Formula & Space group & experimental value & Method & Remark & Calculated band gap [eV] \\
\hline
PrBO3 & Pnma & - & HSE06 hybrid DFT & 4f levels left out & 6.36 \\
Ag$_{13}$Ga$_5$ & Pm & - & r²SCAN+rVV10 & - & 0.00 \\
Ca3WO6 & R3 & Ca3WO6 (P21/c): band gap = 3.6 eV (powder, diffuse reflectance) & HSE06 hybrid DFT & - & 5.03 \\
lithium oxide (Li$_2$O) & Fm$\bar{3}$m & band gap = 8.0 eV & DD-RSH-CAM & - & 9.12 \\
Zn$_{16}$ZrTi$_7$O$_{32}$ & C2/m & - & r²SCANh & - & 2.91 \\
PbMg$_{15}$Ge$_8$Si$_8$N$_{32}$ & P1 & - & r²SCANh & - & 2.25 \\
Mg$_2$ScTaO$_6$ & R3 & - & HSE06 hybrid DFT & - & 6.11 \\
ordered In$_{0.5}$Al$_{0.5}$Sb & P$\bar{4}$m2 & - & HSE06 hybrid DFT & - & 1.25 \\
Ba15SrCu32O32 & I-4m2 & - & HSE06 hybrid DFT & - & 2.60 \\
NbMoNi$_6$ & Pmm2 & - & r2SCAN meta-GGA & - & 0.00 \\
Ba$_2$MgC$_6$O$_6$N$_6$ & R$\bar{3}$ & - & r2SCAN meta-GGA & - & 4.73 \\
TaS$_5$ & P2$_1$/m & - & r²SCAN+rVV10 & - & 0.00 \\
Na2SiOS2 & Cmc21 & - & HSE06 hybrid DFT & - & 4.45 \\
Tb$_2$AlTe & Cmcm & - & HSE06 hybrid DFT & 4f levels left out & 0.00 \\
Rb$_2$SbBr$_5$ & Pnma & - & r²SCAN+rVV10 & - & 2.48 \\
Sn$_2$Sb$_2$Se$_4$S & P$\bar{3}$m1 & - & HSE06+D3 & - & 0.18 \\
ZrGeTe$_4$ & Cmc2$_1$ & band gap = 0.5 eV (photoresponse onset) & HSE06+D3 & - & 0.56 \\
InAsTe$_3$ & R3m & - & HSE06 hybrid DFT & without spin-orbit coupling & 0.09 \\
Zr5GeSb3 & P63/mcm & - & r2SCAN meta-GGA & - & 0.00 \\
Ag2HgSiSe4 & I-4 & - & HSE06+D3 & - & 1.43 \\
Ca3In2O6 & Pmc21 & - & HSEsol & - & 3.94 \\
CaMn$_2$O$_4$ marokite & - & - & HSE06 hybrid DFT & - & 3.90 \\
SrLu$_2$Se$_4$ & Pnma & - & r2SCAN meta-GGA & - & 1.80 \\
delafossite copper gallium oxide & - & band gap = 2.55 eV (powder, optical absorption) & DD-r²SCANH with spin-orbit coupling & - & 2.91 \\
monoclinic nickel tungstate & - & band gap = 2.97 eV (wolframite) & HSE06 hybrid DFT & - & 3.95 \\
WRuP & Pnma & - & r2SCAN meta-GGA & - & 0.00 \\
Ba$_{24}$TiV$_7$O$_{40}$ & I$\bar{4}$m2 & - & r²SCAN+U & - & 0.99 \\
yttrium hafnate pyrochlore & - & - & DD-r²SCANH with spin-orbit coupling & - & 5.73 \\
Ga$_5$As$_3$Te$_3$ & Pc & - & r²SCAN+rVV10 & - & 0.33 \\
CsBiGeS4 & P21/c & CsBiGeS4 (monoclinic): band gap = 2.28 eV & HSE06 hybrid DFT & - & 2.58 \\
Er$_2$MgS$_4$ & Fd$\bar{3}$m & Er2MgS4 (monoclinic): band gap = 2.38 eV (single crystal) & HSE06 hybrid DFT & 4f levels left out & 2.79 \\
Hf$_3$SnO$_8$ & P2 & - & DD-RSH-CAM with spin-orbit coupling & - & 6.81 \\